Bi₂MoO₆ (space group No. 41), vanadium at the Bi position by r²SCAN, against HSE06's band edges => ionisation energy of the defect's deepest level with respect to the closer band edge 0.94 eV, peak emission energy E_em of the defect 1.06 eV, classical capture barrier 0.23 eV
y-Y₂Si₂O₇, interstitial H (Hᵢ) by derived from HSE06, and from the study of a defect (r²SCAN, against HSE06's band edges) => energy of formation of singly positively charged hydrogen with the Fermi energy at the hydrogen donor level 2.01 eV
CuGeAsTe (space group No. 31), neutral Cu vacancy (VCu) by r²SCAN+rVV10 => net moment change per monovacancy (ΔM_vac) 0.00 Bohr magnetons
GeSi₇ (space group No. 215), (311) face by HSE06, as a correction to r²SCAN+rVV10 => ionisation potential at the HSE06 level 5.13 eV, hybrid-functional (HSE06) electron affinity at the most stable facet 4.17 eV
CaIr₂Ge₂ (space group No. 139) by r2SCAN => crystallographic density D_x 10.56 g cm⁻³, crystal binding energy relative to isolated atoms 5.55 eV/atom, DOS at E_F 0.248 per eV per atom
ErIrP (space group Pnma) by PBEsol => shear modulus of elasticity 101 GPa, Young's modulus E 255 GPa
Ba₃H₅I (space group No. 187) by r²SCAN+rVV10 => crystallographic density D_x 4.77 g cm⁻³, energy above the convex hull of competing phases 8 meV atom⁻¹, crystal binding energy relative to isolated atoms 3.13 eV/atom
NbMoC (space group No. 43), (120) face by r2SCAN => surface formation energy 2.79 J/m^2
La₃Rh₇As₄ (space group No. 12) by r2SCAN => bulk modulus 140 GPa
ScTi2N (space group Cmmm) by PBEsol => net magnetization 0.00 μB per atom
PbMg4Fe3P16O48 (space group P-1) by r²SCAN+U => volume 12.5 Å^3/atom
gurimite (Ba₃V₂O₈) by r²SCAN+rVV10 => electron polaron level depth (E_CBM − ε_pol) 1.67 eV, E_ST (electron) 0.68 eV, V-centered electron polaron level depth 1.67 eV
LaPd2As2 (space group I4/mmm), (103) surface by RPBE => H adsorption energy (RPBE) 0.27 eV, O adsorption energy (RPBE) -0.38 eV, RPBE adsorption energy difference E_ads(H) − E_ads(O) 0.66 eV
Ag2PS3 (space group P21/c) by r²SCAN+rVV10 => crystallographic density D_x 4.60 g cm⁻³, energy above the convex hull of competing phases 6 meV atom⁻¹, crystal binding energy relative to isolated atoms 3.44 eV/atom
Sm8Pd7SnSb16 (space group I-4m2), no spin by r2SCAN => crystallographic density D_x 8.53 g cm⁻³, DOS at E_F 0.435 per eV per atom
Gd₃Au₂In₃ (space group No. 189) by r²SCAN+rVV10 (remark: the magnetic order is undecided) => net magnetization 0.00 μB per atom
CdAsP (space group No. 33) by r2SCAN => volume 25.5 Å^3/atom
AlB2-type BaGa2 (space group P6/mmm), (0001) surface by r2SCAN => surface formation energy 0.85 J/m^2
Mg₄ZnSe₅ (space group No. 36) by DD-r²SCANH with spin-orbit coupling => computed electronic band gap 4.17 eV
BaCu₂Zn₃ (space group No. 63) by r²SCAN+rVV10 => computed electronic band gap 0.00 eV
alpha-PbO, start: r²SCAN by GW (G0W0 from r²SCAN) => computed electronic band gap 2.09 eV [experiment: band gap 1.94 eV (300 K, optical absorption)]
W15MoB16 (space group C2) by r2SCAN => E_form -0.38 eV/atom
Na2PtS2 (space group Cmc21) by HSE06 => computed electronic band gap 2.24 eV
RbPt2S3 (space group R-3m), neutral Pt vacancy, Pt-rich by r2SCAN => formation energy E_f 2.68 eV
chalcopyrite AgInS2 (space group I-42d) by HSE06 => computed E_g (direct) 1.48 eV [experiment: band gap 1.87 eV (chalcopyrite, 300 K)]
Cd5OS4 (space group I-4m2) by r²SCAN+rVV10 => crystallographic density D_x 5.14 g cm⁻³, energy above the convex hull of competing phases 52 meV atom⁻¹, crystal binding energy relative to isolated atoms 3.01 eV/atom
Ti₂CuGa (space group No. 123), (100) face by r2SCAN => surface formation energy 1.80 J/m^2
Pd₄Al₃Ge (space group No. 146) by r2SCAN => bulk modulus 161 GPa
ZrTaOs (space group No. 74), (110) face by r2SCAN => work function 3.91 eV
Rh₅Pb₃ (space group No. 55), (041) face by r2SCAN => H₂O adsorption energy ΔE_ads in the molecular state from r2SCAN -0.53 eV
CaY2Pd2 (space group R-3), no spin by r²SCAN+rVV10 => bulk modulus 65 GPa
TiCuGa2 (space group P4/mmm) by r2SCAN => net magnetization 0.00 μB per atom